Computed values

Calculations on Hg2SSe [No. 156] with PBEsol yield an isotropic shear modulus μ (Hill approximation) of 14.60 GPa, a VRH Young's modulus of 40.23 GPa, a C11 of 75.28 GPa, a C12 of 47.66 GPa, a C13 of 39.61 GPa and a C33 of 87.95 GPa.
Calculations on LaBi [Fm-3m] with PBEsol yield an isotropic shear modulus μ (Hill approximation) of 28.25 GPa, a VRH Young's modulus of 71.94 GPa, a C11 of 133.0 GPa, a C12 of 12.79 GPa, a C44 of 16.11 GPa and a frequency of the highest optical mode at Γ in the computed cell of 122.5 cm^-1.
With PET-OMAD-S (machine-learned potential), we obtain for Be4Se3S [P-43m] an isotropic shear modulus μ (Hill approximation) of 54.14 GPa, a VRH Young's modulus of 132.3 GPa, a frequency of the highest optical mode at Γ in the computed cell of 613.6 cm^-1, a BeSe–BeS mixing energy (F-43m endmembers as reference) of 10.80 meV per atom, a Voigt-Reuss-Hill Poisson ratio ν_VRH of 0.222 and a polycrystalline longitudinal sound velocity of 6.224 km/s.
With MACE-MPA-0 (machine-learned potential), we obtain for Ru3Ag [No. 123] an isotropic shear modulus μ (Hill approximation) of 88.08 GPa, a VRH Young's modulus of 226.9 GPa, a C11 of 369.5 GPa, a C12 of 80.77 GPa, a C13 of 125.4 GPa and a C33 of 225.9 GPa.
With PBEsol, we obtain for NaCl-type strontium telluride (+1.2% biaxial strain in the (111) plane) an isotropic shear modulus μ (Hill approximation) of 21.32 GPa, a VRH Young's modulus of 52.86 GPa, a strain energy Es of 1.770 meV per atom, a mean in-plane normal stress in the tension-positive convention of 0.665 GPa and a Voigt-Reuss-Hill Poisson ratio ν_VRH of 0.240.
Calculations on RuSe2 [Pa-3] with PBEsol yield an isotropic shear modulus μ (Hill approximation) of 102.8 GPa, a VRH Young's modulus of 254.3 GPa, a C11 of 347.1 GPa, a C12 of 68.29 GPa and a C44 of 83.67 GPa.
With PET-OMAD-S (machine-learned potential), we obtain for KMgP [No. 129] an isotropic shear modulus μ (Hill approximation) of 20.26 GPa, a VRH Young's modulus of 49.72 GPa, a C11 of 71.73 GPa, a C12 of 9.55 GPa, a C13 of 17.46 GPa and a C33 of 44.48 GPa.
Calculations on wurtzite GaN [P63mc] (-1% biaxial strain in the (0001) plane) with PBEsol yield an isotropic shear modulus μ (Hill approximation) of 107.5 GPa, a VRH Young's modulus of 274.0 GPa, a C11 of 362.1 GPa, a C12 of 145.3 GPa and a C13 of 101.0 GPa. When unstrained GaN (P63mc) is measured, the Young's modulus is 308 GPa (single crystal) and the C13 is 106 GPa (single crystal, 300 K). When unstrained GaN (wurtzite, P63mc) is measured, the shear modulus is 121 GPa (single crystal, indentation), the C11 is 377 GPa (single crystal, 300 K, ultrasound resonance) and the C12 is 145 GPa (single crystal, bulk).
Calculations on RuNiAl2 [No. 225] with PET-OMAD-S (machine-learned potential) yield an isotropic shear modulus μ (Hill approximation) of 90.18 GPa, a VRH Young's modulus of 232.4 GPa, a C11 of 262.9 GPa, a C12 of 143.8 GPa, a C44 of 119.1 GPa and a Voigt-Reuss-Hill Poisson ratio ν_VRH of 0.289.
Calculations on wurtzite gallium antimonide with PET-OMAD-S (machine-learned potential) yield an isotropic shear modulus μ (Hill approximation) of 26.39 GPa, a VRH Young's modulus of 66.85 GPa, a C11 of 85.10 GPa, a C12 of 34.03 GPa, a C13 of 22.76 GPa and a C33 of 99.86 GPa. In the lab, GaSb (F-43m) shows a shear modulus of 34.2 GPa (isotropic average of measured elastic constants). In the lab, GaSb (cubic, F-43m) shows a Young's modulus of 76 GPa (298 K).
With PET-OMAD-S (machine-learned potential), we obtain for body-centered cubic niobium metal (at 4 GPa) an isotropic shear modulus μ (Hill approximation) of 24.14 GPa, a VRH Young's modulus of 68.99 GPa, a C11 of 213.4 GPa, a C12 of 134.8 GPa, a C44 of 17.23 GPa and a Voigt-Reuss-Hill Poisson ratio ν_VRH of 0.429. As measured, Nb (Im-3m) at ambient pressure has a C11 of 246 GPa (single crystal, 300 K) and a C12 of 134 GPa (single crystal, 300 K). As measured, Nb (bcc, Im-3m) at ambient pressure has a shear modulus of 37.5 GPa (polycrystal, 298 K, commercial purity), a Young's modulus of 105 GPa, a C44 of 28.73 GPa (single crystal, 300 K) and a Poisson's ratio of 0.397 (298 K).
With PET-MAD-S 1.6 (machine-learned potential), we obtain for WTaCSi [P3m1] an isotropic shear modulus μ (Hill approximation) of 143.0 GPa, a VRH Young's modulus of 356.3 GPa, a C11 of 375.7 GPa, a C12 of 109.3 GPa, a C13 of 183.9 GPa and a C33 of 416.7 GPa.
With MACE-MPA-0 (machine-learned potential), we obtain for AlNbRu2 [P4/mmm] an isotropic shear modulus μ (Hill approximation) of 117.9 GPa, a VRH Young's modulus of 307.6 GPa, a C11 of 428.3 GPa, a C12 of 173.6 GPa, a C13 of 179.3 GPa and a C33 of 438.0 GPa.
With PET-OMAD-S (machine-learned potential), we obtain for rock-salt CaO [Fm-3m] (at 4 GPa) an isotropic shear modulus μ (Hill approximation) of 82.33 GPa, a VRH Young's modulus of 203.2 GPa, a C11 of 257.7 GPa, a C12 of 62.11 GPa, a C44 of 73.39 GPa and a Voigt-Reuss-Hill Poisson ratio ν_VRH of 0.234. When CaO (Fm-3m) at ambient pressure is measured, the Young's modulus is 200 GPa (ceramic) and the C12 is 62.4 GPa (298 K, quoted from Dragoo and Spain). When CaO (NaCl type, Fm-3m) at ambient pressure is measured, the C11 is 223 GPa (single crystal, 298 K) and the C44 is 81 GPa (single crystal, 298 K). When CaO (cubic, Fm-3m) at ambient pressure is measured, the shear modulus is 81.2 GPa. When CaO (rock salt, Fm-3m) at ambient pressure is measured, the Poisson's ratio is 0.223 (273 K, Hill average of single-crystal constants, ultrasonic pulse).
With PET-OMAD-S (machine-learned potential), we obtain for AlCl3 (aluminum trichloride) [No. 167] an isotropic shear modulus μ (Hill approximation) of 33.78 GPa, a VRH Young's modulus of 79.62 GPa, a C11 of 74.22 GPa, a C12 of 8.30 GPa, a C13 of 28.60 GPa and a C33 of 107.7 GPa.
Calculations on wurtzite aluminum nitride (at 2 GPa) with PBEsol yield an isotropic shear modulus μ (Hill approximation) of 120.4 GPa, a VRH Young's modulus of 303.1 GPa, a C11 of 388.8 GPa, a C12 of 144.1 GPa and a C13 of 114.3 GPa. When AlN (P63mc) at ambient pressure is measured, the shear modulus is 131 GPa, the Young's modulus is 330 GPa (commercial ceramic), the C11 is 410.5 GPa (single crystal, 300 K), the C12 is 149 GPa and the C13 is 99 GPa.